Pt3NiGe2Si2 (Pm) (+3% biaxial strain in the (100) plane) was studied in PBEsol, where its average DOS within approximately ±0.2 eV of the Fermi level equals 0.368 states/eV per atom, its strain energy equals 15.93 meV/atom and its average in-plane stress (tensile positive) equals 5.153 GPa.
WC-type tungsten mononitride was studied in PBEsol, where its V/N equals 10.1 Å³ per atom. Measurements on WN (P-6m2) find a volume of 10.23 Å³/atom (diffraction).
La₃YO₆ (R3̄) (-3% biaxial strain in the (0001) plane) was studied in PBE (remark: doubtful), where its hole effective mass (harmonic mean over directions) equals 4.934 m₀.
PbGeSi2O8 (P3m1) was studied in HSE06, where its calculated minimum direct energy gap equals 2.549 eV.
Ge₈SSe₃Te₄ (C2/m) was studied in optB88-vdW, where its calculated minimum direct energy gap equals 0.492 eV.
CdZnSe2 (R3m) was studied in SevenNet-l3i5+D3(BJ) (machine-learned potential), where its GH equals 14.53 GPa, its modulus of elasticity (Hill average) equals 39.99 GPa, its C11 equals 74.46 GPa, its C12 equals 41.28 GPa, its C13 equals 40.19 GPa and its C33 equals 94.53 GPa.
Within mBJ, ordered PbSe₀.₅Te₀.₅ (P3m1) is found to have a calculated minimum direct energy gap of 1.343 eV. Measurements on PbSe0.5Te0.5 (alloy, Fm-3m) find a band gap of 0.3 eV (300 K, optical gap).
CuIn (R3̄m) (at 5 GPa) was studied in PBEsol, where its average DOS within approximately ±0.2 eV of the Fermi level equals 0.344 states/eV per atom and its mean carrier speed at the Fermi energy equals 11.92 10⁵ m/s.
PbSnBi₂ (R3m) (at 6 GPa) was studied in LDA, where its V/N equals 28.0 Å³ per atom.
Within LDA, BrF3 (Cmc21) (+2% uniaxial strain along [001]) is found to have a hole effective mass (harmonic mean over directions) of 1.925 m₀.
Mg2ZnO3 (P63/mmc) was studied in PBEsol, where its total energy with respect to the P3̄m1-ordered phase equals -4.100 meV/atom.
zirconium monochloride (ZrCl) (F4̄3m) was studied in LDA, where its V/N equals 22.3 Å³ per atom. In the lab, ZrCl (R-3m) shows a volume of 22.37 Å³/atom (diffraction).
Within PBEsol, ordered Sn₀.₅Si₀.₅O₂ (C2/m) (+2% biaxial strain in the (100) plane, other dimensions held) (remark: doubtful) is found to have a hole effective mass (harmonic mean over directions) of 3.384 m₀.
Co2Au3 (R-3m) was studied in r2SCAN (remark: doubtful: it includes the strain energy of another functional's geometry), where its heat of formation equals 0.25 eV per atom.
InGa2AlO6 (Cm) was studied in PBEsol, where its hole effective mass (harmonic mean over directions) equals 3.202 m₀.
B1 calcium selenide was studied in PBEsol, where its lattice constant a equals 5.876 Å, its density ρ equals 3.897 g/cc and its average distance from each atom to its closest neighbor equals 2.938 Å. Measurements on it find a = 5.91 Å (rocksalt) and a density of 3.82 g/cm³.